[GFN1-xTB (tight binding)] δ-titanium mononitride (remark: without LO-TO splitting): highest zone-center phonon = 286 cm⁻¹
[HSE06 hybrid DFT] AsSbSeTe2, sheet: ionization energy = 5.23 eV
[DFT (PBEsol)] HfNbC2 (P4/mmm), biaxially strained by +3% in the (001) plane (remark: without LO-TO splitting): highest zone-center phonon = 650 cm⁻¹
[DFT (PBEsol)] TaSnS4 (Cmmm), pressure: 3 GPa: lattice constant a = 8.335 Å, lattice constant b = 8.229 Å, lattice constant c = 3.677 Å, density = 5.636 g/cm³, mean distance to the nearest neighbour = 2.431 Å, mean distance from the Ta site to its 6 nearest neighbours = 2.424 Å
[PBE0] SiO2 (C2), -3% uniaxial strain along [010], other dimensions held: computed smallest direct gap = 8.394 eV; vs observed: unstrained SiO2 (P42/mnm): optical gap = 8.75 eV (single crystal, 290 K, optical absorption threshold)
[PET-OMat-S (machine-learned potential)] L10 iron platinum, biaxially strained by +1.5% in the (001) plane (remark: without LO-TO splitting): highest zone-center phonon = 241 cm⁻¹
[LAK] Ge3Si3N8 (P-6): computed band gap = 4.19 eV
[PET-OMAD-S (machine-learned potential)] HfTiN2 (R3m): formation energy = -1.56 eV per atom
[PW91] NiAgAl6 (P-6m2): density of states within about 0.2 eV of the Fermi level = 0.507 states/eV per atom
[DFT-LDA] h-MgO (P63/mmc), at 16 GPa: volume = 9.8 Å³ per atom; vs observed: MgO (Fm-3m) at ambient pressure: volume = 9.35 Å³/atom (300 K, diffraction)
[DFT (PBEsol)] HfMoN2 (P-6m2), biaxially strained by +1.5% in the (0001) plane: density of states within about 0.2 eV of the Fermi level = 0.633 states/eV per atom, mean Fermi velocity = 3.060 10⁵ m/s, energy relative to the unstrained cell = 7.176 meV/atom, mean in-plane stress, positive in tension = 7.504 GPa
[DFT (PBE)] HfSi5N8 (Pm): computed band gap = 2.88 eV
[r²SCAN+D3(BJ)] zinc(II) selenide (P4/nmm), biaxially strained by +3% in the (001) plane (remark: without LO-TO splitting): highest zone-center phonon = 230 cm⁻¹; vs observed: unstrained ZnSe (zinc blende, F-43m): highest zone-centre phonon = 205 cm⁻¹ (powder, 300 K, Raman scattering)
[DFT (PBE)] WMoAsP (Pmm2), uniaxially strained by +4.5% along [010]: longest distance from W to its first shell of neighbours = 2.620 Å, mean transverse strain = -1.747 %
[PET-OMat-S (machine-learned potential)] LiAuCuTl (F-43m) (remark: without LO-TO splitting): highest zone-center phonon = 302 cm⁻¹
[PBE+D3] Cs2AuInBr6 (Fm-3m): lowest optical phonon at the zone centre (negative if imaginary) = 28.72 cm⁻¹
[MACE-MPA-0 (machine-learned potential)] body-centered cubic molybdenum: energy relative to the fcc structure = -421.0 meV/atom
[DFT (PBEsol)] ZrNbW2N4 (Pmm2), -1.5% biaxial strain in the (001) plane, other dimensions held: density of states within about 0.2 eV of the Fermi level = 0.241 states/eV per atom, energy relative to the unstrained cell = 12.86 meV/atom, mean in-plane stress, positive in tension = -13.30 GPa
[DFT (PBEsol)] rutile GeO2 (P42/mnm), +1% biaxial strain in the (001) plane: volume = 9.6 Å³ per atom; vs observed: unstrained GeO2 (P42/mnm): volume = 9.23 Å³/atom (diffraction)
[DFT (PBE)] TiMoCo4 (F-43m), uniaxially strained by +1.5% along [111]: density of states within about 0.2 eV of the Fermi level = 1.753 states/eV per atom
[MACE-MPA-0 (machine-learned potential)] Ga4AlIn3As8 (R3m) (remark: without LO-TO splitting): highest zone-center phonon = 326 cm⁻¹
[DFT (PBEsol)] InAl2As2Sb (Imm2), +1.6% strain along the [010] axis, no transverse cell relaxation: energy relative to the unstrained cell = 2.134 meV/atom, uniaxial stress, positive in tension = 1.731 GPa
[DFT (PBEsol)] Sc5Al2P7 (C2/m): volume = 17.6 Å³ per atom
[DFT (PBE)] L12 La3In, biaxially strained by -1% in the (110) plane (remark: without LO-TO splitting): highest zone-center phonon = 104 cm⁻¹